{"formula": "ordered Na0.5Li0.5TaS3", "sg": "No. 65", "xc": "DFT-r2SCAN", "volume [Å³/atom]": 20}
{"formula": "gallium(III) arsenide", "sg": "No. 194", "expt.": "GaAs (F-43m): volume = 22.59 Å³/atom (diffraction)", "xc": "RPBE", "volume [Å³/atom]": 21}